[DFT (PBEsol)] SrSi2 (P4132), (001) surface, 4.9 Å film: surface energy σ = 0.92 J/m²
[PBE+D3(BJ)] kochkarite (PbBi4Te7) (P-3m1), neutral lead-on-bismuth antisite (site 1 of 2), 36-atom cell: mean radial displacement of the defect's first coordination shell (positive outward) = 0.043 angstrom, maximum host-atom displacement Δr_max = 0.045 angstrom
[DFT (PBEsol)] Al5P2As3 (Imm2) (remark: doubtful): electron band mass = 0.33 m_0
[SevenNet-0 (machine-learned potential)] TaNbW2Mo2 (Amm2), (010) surface, 4.5 Å film: surface energy σ = 2.56 J/m²
[DFT-LDA] Si3Ge2Sn (Imm2), (100) surface, 6.0 Å film, hydrogen-capped: VBM depth below vacuum = 4.59 eV
[HSE06 hybrid DFT] (100) LiP5 surface (Pna2_1), 15.8 Å film (remark: doubtful: the cells may differ in a second way, such as a distortion that only some of them made, so their differences needn't come from the stated change): calculated band gap = 1.43 eV
[rev-vdW-DF2] CrSBr (Pmmn), sheet, 2 layers: electron affinity = 5.54 eV
[PET-OMAD-S (machine-learned potential)] (100) PbFCl-type BaFCl surface, 4.4 Å film: surface energy σ = 0.33 J/m²
[PBE+D3(BJ)] Sb2SeTe2 (R3m): V/N = 29.5 Å³ per atom; vs observed: Sb2SeTe2 (R-3m): volume 30.32 Å³/atom (302 K, diffraction)
[DFT (PBEsol)] NiCdSn2, film with its surfaces parallel to the (10-10) planes, about 7 Å thick (on the ordered crystal's own axes): cell parameter a = 4.210 angstrom, unit-cell parameter b = 5.383 angstrom, mean NN distance = 2.571 angstrom, z_max − z_min of the atomic positions = 5.770 angstrom
[MACE-MPA-0 (machine-learned potential)] SiMoN2 (P3m1), neutral molybdenum self-interstitial, 36-atom cell, from the pure elements: energy of formation = 3.55 eV
[DFT-LDA] CoPAs2Cl2 (C2), freestanding sheet, 2 layers: largest local spin magnetic moment μ_spin = 1.442 Bohr magnetons
[DFT (PBEsol)] (110) MoCrAl surface (I4mm), 4.3 Å film (remark: doubtful): mean NN distance = 2.389 angstrom, film thickness t from the outermost nuclear positions = 2.450 angstrom, shortest interatomic distance = 2.249 angstrom
[DFT (PBEsol)] FeSeS (Pmn2_1) (remark: without LO-TO splitting): top zone-centre optical mode = 412 cm⁻¹
[HSE06 hybrid DFT] GeMg2Se3 (P-3m1): calculated band gap = 1.50 eV
[DFT (PBE)] K2H4PN (Pm): E_f = -0.31 eV atom⁻¹